[DFT (LDA)] germanium monophosphide (GeP) (P-3m1, no. 164): calculated band gap = 0.0 eV [experiment: GeP (C2/m): band gap 0.9 eV]
[DFT-HSE06] thallium gallium ditelluride (TlGaTe2) (Ama2, no. 40), on the lattice of CsGaTe2: calculated band gap = 1.5 eV [experiment: unstrained TlGaTe2 (I4/mcm): band gap 1.2 eV (indirect)]
[DFT (LDA)] Cd4AsSe2I (Aem2, no. 39): calculated band gap = 0.0 eV
[AM05] Al2Ga3P4As (R3m, no. 160): calculated band gap = 1.3 eV